First-principles data

CaTlO6I [P312] / SevenNet-0+D3(BJ) (machine-learned potential) / single-crystal elastic constant C44: 34.32 GPa / Poisson's ratio (Voigt–Reuss–Hill average): 0.320 / longitudinal wave speed cL in a polycrystal: 4.756 km/s / polycrystalline shear wave velocity: 2.448 km/s / Debye temperature ΘD from the average sound velocity: 336.6 K
KCdSb [P63/mmc] / PET-OMat-S (machine-learned potential) / single-crystal elastic constant C44: 7.53 GPa / Poisson's ratio (Voigt–Reuss–Hill average): 0.234 / longitudinal wave speed cL in a polycrystal: 2.987 km/s / polycrystalline shear wave velocity: 1.761 km/s / Debye temperature ΘD from the average sound velocity: 175.1 K; vs experimental value: KCdSb (tetragonal, P4/nmm): longitudinal speed of sound 2.688 km/s (ceramic, 300 K, ultrasonic echometer), transverse speed of sound 1.565 km/s (ceramic, 300 K, ultrasonic echometer)